Simulation summary

Li11Mg [P-6m2], neutral Li vacancy (site 3 of 6), 48-atom cell
functional: PBEsol
density of states within about 0.4 eV of the Fermi level: 0.460 states/eV per atom

ordered Sn0.375Si0.625 [R3m], indium incorporated on the tin sublattice (site 1 of 3), on 1 of 12 sublattice sites
functional: PBE
density of states within about 0.4 eV of the Fermi level: 0.113 states/eV per atom

KReO4 [C2/c], neutral H interstitial, 24-atom cell, from the pure elements
functional: SevenNet-0 (machine-learned potential)
defect formation energy: 0.53 eV

rock-salt ScN [Fm-3m], (110) surface, 7.9 Å film
functional: AM05
remark: doubtful: it includes the strain energy of another functional's geometry
surface energy: 3.08 J/m2

KSn2AsBr2 [P-6m2], (11-20) surface, 4.2 Å film
functional: r2SCAN
ionization energy: 4.60 eV

ordered In0.5Ga0.5AlO3 [R3]
functional: PBEsol
remark: doubtful: the cell and its end members may not have kept one structure
energy of mixing from GaAlO3 and InAlO3 in the R3c structure: 16.29 meV/atom

CoNi2Al3 [P-3m1], (10-10) surface, 14.0 Å film
functional: PBEsol
surface energy: 2.23 J/m2

Al2CuO4 [I4_1/amd]
functional: PBEsol
lattice constant a: 5.717 Å
lattice constant c: 8.088 Å

ordered HfGe0.5Si0.5O4 [I-4]
functional: PBEsol
density: 8.184 g/cm³
mean distance to the nearest neighbour: 1.786 Å
lattice constant a: 4.779 Å
lattice constant c: 10.41 Å
mean distance from Hf to its 8 nearest neighbours: 2.178 Å

diaspore-type HGaO2
functional: HSE06@PBE
calculated band gap: 5.35 eV
experiment: HGaO2 (Pnma): band gap = 5.27 eV (film)

AlN
functional: PBE+D3
calculated band gap: 4.13 eV
experiment: band gap = 6.28 eV (hexagonal, 0 K)

PbSn3C2Ge2 [R3m]
functional: PBEsol
remark: doubtful: the cell and its end members may not have kept one structure
energy of mixing from Pb2CGe and Sn2CGe in the R3m structure: -52.37 meV/atom

MoAsI [P6_3mc], neutral molybdenum-on-iodine antisite, 24-atom host supercell
functional: rev-vdW-DF2
mean outward shift of the defect site's first shell of neighbours: -0.135 Å
largest shift of a host atom: 0.138 Å

Si3C [R3m], (11-20) surface, thickness t = 4.9 Å
functional: PBEsol
work function: 5.10 eV

ordered In0.5Ga0.25Al0.25Sb [Cm]
functional: LDA
volume: 30.8 Å³/atom

Ti2NbMoSi8 [C222]
functional: PET-OMat-S (machine-learned potential)
energy of formation: -0.54 eV/atom